DFT results

Q: What does HSE06 give for the (101) surface of Ta5Mo2 [I4/mmm] (9.6 Å film)?
A: The calculated band gap is 0.00 eV.

Task: estimate the PBEsol result for the Cu<sub>Mn</sub><sup>0</sup> defect in tetragonal GaCu<sub>2</sub>Mn [P4/mmm] (32-atom supercell, referenced to the pure elements).
Answer: defect formation energy 0.03 eV

Task: estimate the optB88-vdW result for the Cl<sub>O</sub> defect (3-fold site) in orthorhombic CuGeO<sub>3</sub> (substitution level 1/24) (remark: not the ground state; doubtful: the moment doesn't fit the electron count, so bands are partly filled on this k-mesh).
Answer: calculated gap between filled and empty levels 0.000 eV

Q: What does r2SCAN+rVV10 give for orthorhombic AlZn<sub>4</sub>Au<sub>3</sub>Y<sub>2</sub> [C222]?
A: The density of states within about 0.4 eV of the Fermi level is 0.435 states/eV per atom.

Q: What does AM05 give for orthorhombic AlCu<sub>3</sub>Zr<sub>2</sub> [Fmmm]?
A: The density of states within about 0.4 eV of the Fermi level is 0.603 states/eV per atom.

Q: What does r2SCAN give for the Al<sub>Co</sub><sup>0</sup> defect in tetragonal Al<sub>5</sub>CoY [P4/mmm] (28 atoms per supercell)?
A: The density of states within about 0.4 eV of the Fermi level is 0.309 states/eV per atom.

Task: estimate the HSE06 result for monoclinic OsRb<sub>2</sub>O<sub>2</sub>F<sub>4</sub> [C2/m].
Answer: density 5.029 g/cm³ and β of the conventional cell 91.81 °

Task: estimate the r2SCAN+rVV10 result for monoclinic Pb<sub>3</sub>SnSe<sub>4</sub> [C2/m].
Answer: shear modulus (Hill average) 12.83 GPa, Young's modulus (Hill average) 32.70 GPa and Poisson's ratio (Hill average) 0.275

Q: What does PBEsol give for a (11-20)-oriented surface of hexagonal PdBaAs [P-6m2] (8.6-Å-thick slab)?
A: The calculated band gap is 0.00 eV.

Task: estimate the r2SCAN result for Zn substituting for Au in BaAu [Pnma] (1 in 16).
Answer: lattice constant a 8.426 Å, lattice constant b 4.967 Å, lattice constant c 6.435 Å, mean distance from the doped site to its 9 nearest neighbours 3.346 Å and change in volume per atom 0.459 %

Q: What does r2SCAN+rVV10 give for a (100)-oriented surface of tetragonal SnCd<sub>2</sub>GeAs<sub>4</sub> [I-4] (15.1-Å-thick slab)?
A: The electron affinity is 4.10 eV.

Task: estimate the r2SCAN result for a (101)-oriented surface of tetragonal In<sub>2</sub>Ba<sub>3</sub>O<sub>4</sub>S<sub>2</sub> [I4/mmm] (12.7-Å-thick slab).
Answer: ionization potential 4.69 eV

Task: estimate the PBEsol result for monoclinic ZnCdMg<sub>2</sub>S<sub>4</sub> [Cm].
Answer: hole mass (harmonic mean over directions) 0.527 m_e, shear modulus (Hill average) 20.05 GPa, Young's modulus (Hill average) 54.39 GPa, Poisson's ratio (Hill average) 0.356 and longitudinal speed of sound in a polycrystal 5.208 km/s

Q: What does r2SCAN give for the (100) surface of MgNiSn2 [Cmmm] (9.2 Å film)?
A: The mean distance to the nearest neighbour is 2.612 Å, the distance between the film's outermost nuclei is 7.021 Å and the shortest distance between two atoms is 2.590 Å.

Task: estimate the PBEsol result for the Vac<sub>Si</sub><sup>0</sup> defect (site 4 of 12) in triclinic GeSi<sub>12</sub>C<sub>3</sub> [P1] (32-atom supercell, referenced to the pure elements) (remark: doubtful: it relaxed to a cell whose proportions differ from the given one's by over 8%).
Answer: defect formation energy 0.37 eV

Q: What does SCAN give for the Na<sub>Mg</sub> defect (site 2 of 2) in rhombohedral BiMgO<sub>3</sub> [R3] (substitution level 1/8)?
A: The calculated widest gap near the Fermi level is 0.620 eV and the calculated gap between filled and empty levels is 0.350 eV.

Task: estimate the PET-OMat-S+D3(BJ) (machine-learned potential) result for Na₂ScSbSeS₃ [Pm].
Answer: bulk modulus 49 GPa

Task: estimate the r2SCAN result for the (100) surface of Cd5S2Se3 [C2] (9.5 Å film).
Answer: surface energy 0.73 J/m²

Q: What does HSE06 give for the Br<sub>S</sub> defect (site 2 of 6) in monoclinic KP<sub>2</sub>BiS<sub>6</sub> [P2<sub>1</sub>] (substitution level 1/24)?
A: The calculated widest gap near the Fermi level is 1.341 eV, the calculated gap between filled and empty levels is 1.341 eV, the net spin moment of the cell is 1 μB and the largest spin moment on one atom is 0.209 μB.
Experimentally, KP2BiS6 (P21) has an optical gap of 2.3 eV (give or take 0.1, at room temperature, by diffuse reflectance, on a powder).

Task: estimate the EAM (force field) result for rhombohedral Al<sub>4</sub>AgCo<sub>2</sub> [R3m] (remark: doubtful: it relaxed to a cell whose proportions differ from the given one's by over 8%; without LO-TO splitting).
Answer: top optical phonon 304 cm⁻¹

Q: What does r2SCAN give for a (11-20)-oriented surface of hexagonal Ta<sub>3</sub>AsP<sub>2</sub> [P-6m2] (9.9-Å-thick slab)?
A: The work function is 4.31 eV.

Q: What does MACE-MPA-0 (machine-learned potential) give for tetragonal ZnLiPO<sub>4</sub> [I-4]?
A: The energy of formation is -2.29 eV per atom.

Task: estimate the r2SCAN result for rhombohedral Ga<sub>4</sub>NiPd<sub>2</sub>Ca [R-3m].
Answer: density of states within about 0.2 eV of the Fermi level 0.335 states/eV per atom

Task: estimate the HLE17 result for the Cr<sub>Mg</sub> defect in tetragonal Al<sub>2</sub>MgO<sub>4</sub> [I4<sub>1</sub>/amd] (substitution level 1/4).
Answer: net spin moment of the cell 4 μB and largest spin moment on one atom 3.787 μB